First-principles data

C$_7$BrF$_4$N (space group Pna2$_1$) | HSE06+D3 | volume: 14.6 Å³/atom; vs experiment: volume 14.34 Å³/atom (180 K, diffraction)
W$_3$Pt (space group Pm-3n) | DFT (PBEsol) | Poisson's ratio (Hill average): 0.344 | longitudinal speed of sound in a polycrystal: 4.871 km/s | transverse speed of sound in a polycrystal: 2.373 km/s | elastic Debye temperature: 318.1 K
SnF$_4$ (tin(IV) fluoride) (space group C2/c), external pressure of 3 GPa | r²SCAN+D3(BJ) | lowest optical phonon at the zone centre (negative if imaginary): 123.7 cm⁻¹
NaLaTi$_2$O$_6$ (sodium lanthanum titanate) (space group P4/mmm), external pressure of 10 GPa | AM05 | calculated band gap: 2.02 eV